Simulation summary

| Formula | Space group | Case | Functional | Remark | Result | observed |
|---|---|---|---|---|---|---|
| orthorhombic GeSe | - | - | hybrid DFT (HSE06) | - | computed band gap 1.1 eV | band gap 1.2 eV (optical) |
| vacancy-ordered double perovskite K2PtBr6 | Fm-3m | S_Br, 1/24 substitution | revTPSS | - | net spin moment of the cell 1 μB; largest spin moment on one atom 0.444 μB | - |
| Hg2ZnTe3 (mercury zinc telluride) | C2 | Zn_Hg[0], 24-atom supercell | DFT-PBEsol | - | computed widest gap near the Fermi level 0.302 eV; computed gap between filled and empty levels 0.302 eV | - |
| Hf3SSe3Te2 | Cm | sheet, 1 layer | DFT (LDA) | doubtful: it includes the strain energy of another functional's geometry | energy of formation -1.2 eV/atom | - |